Simulation summary

PBE gives the iron diantimonide(001) surface (Pnnm) (5.0-Å-thick slab) a ⟨dNN⟩ of 2.447 Å, a distance between the top and bottom atomic planes of the slab of 3.096 Å and a smallest interatomic separation of 2.316 Å.

r2SCAN gives Mo substituting for Ta in TaNbCo6 (Fm-3m) (1 in 4) an a of 7.190 Å, a mean distance between the dopant and its 12 nearest neighbours of 2.513 Å and a relative change in volume per atom of -0.544 %.

rev-vdW-DF2 predicts that an I substitutional on S (3-fold site) in antimony trisulfide (R-3m) (substitution level 1/21) has an a of 3.985 Å.

r2SCAN gives Pd1 Pt1 Si2 (Pmn2_1) (remark: doubtful: it includes the strain energy of another functional's geometry) a formation energy per atom of -0.61 eV per atom.

PBEsol+D3(BJ) gives an ultrathin sheet of ordered BiOCl0.5Br0.5 (P2_1/m) (thickness 1 layer) an E_vac − E_CBM of 4.78 eV.

PBE+SOC gives Ag2 Y1 (I4/mmm) an average DOS within approximately ±0.2 eV of the Fermi level of 0.394 states/eV per atom and an avg. Fermi velocity vF of 5.845 10⁵ m/s.

r2SCAN gives zinc-blende AlP (F-43m) a computed E_gap of 1.92 eV. Experimentally, AlP (F-43m) has a band gap of 2.5 eV (4 K, excitonic edge of the indirect gap).

PBE+D3 predicts that the ordered HgS0.5Te0.5(11-20) surface (R3m) (6.5-Å-thick slab) (remark: doubtful: it includes the strain energy of another functional's geometry) has a surface energy per unit area of 0.28 J/m2.

PET-OMat-S+D3(BJ) (machine-learned potential) gives Mo1 S3 Se3 W2 (Cm) a G_VRH of 36.17 GPa, a polycrystalline Young's modulus (Hill) of 89.25 GPa and a νH of 0.234.

HSE06@PBE predicts that the (100) surface of Te5Se (C2) (5.8 Å film) has a computed E_gap of 0.42 eV.

PBE predicts that ceria (I4_1/amd) has a volume per atom of 18.3 Å^3/atom. As measured, CeO2 (Fm-3m) has a volume of 13.19 Å³/atom (295 K, diffraction).

PBEsol+D3(BJ) predicts that the (100) surface of CsBaI3 (Pnma) (9.1 Å film) (remark: doubtful: it includes the strain energy of another functional's geometry) has a surface energy per unit area of 0.25 J/m2.

r2SCAN gives Hf3ZrN4 (Pm-3m) a crystallographic density Dx of 12.19 g/cc, a ⟨dNN⟩ of 2.265 Å, an a of 4.531 Å, an average distance from Zr to its 6 nearest neighbors of 2.265 Å and an average distance from Hf to its 6 nearest neighbors of 2.265 Å.

r2SCAN gives wurtzite boron phosphide a computed E_gap of 1.19 eV. Experiment gives BP (F-43m) a band gap of 2.0 eV (298 K).

PBE predicts that the copper(110) surface (7.6-Å-thick slab) has an average DOS within approximately ±0.2 eV of the Fermi level of 0.329 states/eV per atom.

r2SCAN gives CdHg5S6 (P31m) a formation energy per atom of -0.33 eV per atom.